- Cs2Cu2TiSe4 [P42/mcm], at 0.5 GPa: PBEsol unit-cell edge length a 5.760 angstrom, c-axis lattice parameter 14.13 angstrom, density 5.363 g/cm3, average nearest-neighbor distance ⟨d_NN⟩ 2.676 angstrom, minimum distance from Cs to its nearest neighbors 3.611 angstrom, maximum first-shell Cs–neighbour separation r_max 4.198 angstrom; vs measured: Cs2Cu2TiSe4 (P42/mcm) at ambient pressure: a = 5.852 Å (153 K, X-ray diffraction)
- ordered Sn0.125Si0.875C [R3m, rhombohedral], -1% uniaxial strain along [11-20]: PBE unit-cell edge length a 3.153 angstrom, c-axis lattice parameter 62.28 angstrom, density 3.845 g/cm3, average nearest-neighbor distance ⟨d_NN⟩ 1.902 angstrom, minimum distance from Sn to its nearest neighbors 2.053 angstrom, maximum first-shell Sn–neighbour separation r_max 2.211 angstrom
- Ti2Ta2NbCo5 [P4/mmm, tetragonal]: PBEsol unit-cell edge length a 2.817 angstrom, c-axis lattice parameter 16.67 angstrom, density 10.61 g/cm3, average nearest-neighbor distance ⟨d_NN⟩ 2.560 angstrom, minimum distance from Co to its nearest neighbors 2.470 angstrom
- distrontium copper trioxide [Immm, orthorhombic], -0.75% uniaxial strain along [010]: r2SCAN unit-cell edge length a 3.520 angstrom, unit-cell parameter b 3.903 angstrom, c-axis lattice parameter 12.66 angstrom, density 5.474 g/cm3, average nearest-neighbor distance ⟨d_NN⟩ 2.141 angstrom, minimum distance from Cu to its nearest neighbors 1.951 angstrom; vs measured: Sr2CuO3 (Immm): a = 3.496 Å (X-ray powder diffraction, on the paper's own axes)
- rutile VO2 [P42/mnm]: r2SCAN (remark: doubtful) unit-cell edge length a 4.569 angstrom, c-axis lattice parameter 2.774 angstrom, density 4.757 g/cm3, average nearest-neighbor distance ⟨d_NN⟩ 1.903 angstrom, minimum distance from O to its nearest neighbors 1.903 angstrom, maximum first-shell O–neighbour separation r_max 1.927 angstrom; vs measured: a = 4.555, c = 2.851 Å (rutile), density = 4.65 g/cm³ (C4 (rutile type))
- HfTiPtSe6 [P3m1, trigonal], +1.5% biaxial strain in the (0001) plane: PBE+D3(BJ) unit-cell edge length a 3.715 angstrom, c-axis lattice parameter 16.77 angstrom, density 7.418 g/cm3, average nearest-neighbor distance ⟨d_NN⟩ 2.591 angstrom, minimum distance from Pt to its nearest neighbors 2.511 angstrom, maximum first-shell Pt–neighbour separation r_max 2.514 angstrom
- LiCrTiO4 [Imma], +1.6% biaxial strain in the (010) plane: PBEsol unit-cell edge length a 5.874 angstrom, unit-cell parameter b 5.853 angstrom, c-axis lattice parameter 8.353 angstrom, density 3.951 g/cm3, average nearest-neighbor distance ⟨d_NN⟩ 1.971 angstrom, minimum distance from Cr to its nearest neighbors 1.983 angstrom
- Cs3BiSbCl9 [P3m1, trigonal]: PBE unit-cell edge length a 7.850 angstrom, c-axis lattice parameter 9.573 angstrom, density 3.408 g/cm3, average nearest-neighbor distance ⟨d_NN⟩ 2.893 angstrom
- Ga7AlP3As5 [Cm]: PBEsol unit-cell edge length a 13.09 angstrom, unit-cell parameter b 3.946 angstrom, c-axis lattice parameter 13.66 angstrom, density 4.697 g/cm3, average nearest-neighbor distance ⟨d_NN⟩ 2.392 angstrom, lattice parameter β (conventional cell) 100.1 °
- Ruddlesden–Popper Sr3V2O7 [I4/mmm], +1% uniaxial strain along [001]: PBEsol unit-cell edge length a 3.786 angstrom, c-axis lattice parameter 20.39 angstrom, density 5.416 g/cm3, average nearest-neighbor distance ⟨d_NN⟩ 2.079 angstrom, minimum distance from V to its nearest neighbors 1.893 angstrom, maximum first-shell V–neighbour separation r_max 1.990 angstrom; vs measured: unstrained Sr3V2O7 (tetragonal, I4/mmm): a = 3.839, c = 20.25 Å (polycrystal, powder X-ray diffraction)
- alpha-MoSi2 [I4/mmm], at 16 GPa: PBEsol unit-cell edge length a 3.117 angstrom, c-axis lattice parameter 7.678 angstrom, density 6.772 g/cm3, average nearest-neighbor distance ⟨d_NN⟩ 2.546 angstrom, minimum distance from Mo to its nearest neighbors 2.546 angstrom, maximum first-shell Mo–neighbour separation r_max 2.565 angstrom; vs measured: MoSi2 (C11b, I4/mmm) at ambient pressure: a = 3.202 Å; MoSi2 (I4/mmm) at ambient pressure: density = 6310 kg/m³ (294 K)
- ordered Sc0.5Ga0.5N [P3m1, trigonal], +2% biaxial strain in the (11-20) plane: PBE unit-cell edge length a 3.429 angstrom, c-axis lattice parameter 5.419 angstrom, density 4.373 g/cm3, average nearest-neighbor distance ⟨d_NN⟩ 2.020 angstrom, minimum distance from N to its nearest neighbors 1.986 angstrom, maximum first-shell N–neighbour separation r_max 2.175 angstrom
- Li6ZnO4 [P42/nmc]: PBE unit-cell edge length a 6.569 angstrom, c-axis lattice parameter 4.680 angstrom, density 2.813 g/cm3, average nearest-neighbor distance ⟨d_NN⟩ 1.941 angstrom
- vacancy-ordered double perovskite cesium hexachlorotellurate(IV), at 3 GPa: PBEsol unit-cell edge length a 9.907 angstrom, density 4.140 g/cm3, average nearest-neighbor distance ⟨d_NN⟩ 2.742 angstrom, minimum distance from Cl to its nearest neighbors 2.525 angstrom, maximum first-shell Cl–neighbour separation r_max 2.525 angstrom, relative change in volume ΔV/V_0 -14.55 %; vs measured: Cs2TeCl6 (Fm-3m) at ambient pressure: density = 3.5 g/cm³; Cs2TeCl6 (K2PtCl6 type (J1_1), Fm-3m) at ambient pressure: a = 10.47 Å
- alpha-disodium disulfide, -1% uniaxial strain along [1-100]: PBE unit-cell edge length a 7.621 angstrom, c-axis lattice parameter 5.389 angstrom, density 2.009 g/cm3, average nearest-neighbor distance ⟨d_NN⟩ 2.523 angstrom, minimum distance from Na to its nearest neighbors 2.849 angstrom, maximum first-shell Na–neighbour separation r_max 2.957 angstrom; vs measured: unstrained NaS (α, Na2O2 type, P-62m): density = 2.01 g/cm³; unstrained NaS (P-62m): a = 7.629, c = 5.394 Å (X-ray rotation and powder photographs)
- YSc2N3 [P-3m1, trigonal]: PBE unit-cell edge length a 3.290 angstrom, c-axis lattice parameter 8.053 angstrom, density 4.857 g/cm3, average nearest-neighbor distance ⟨d_NN⟩ 2.311 angstrom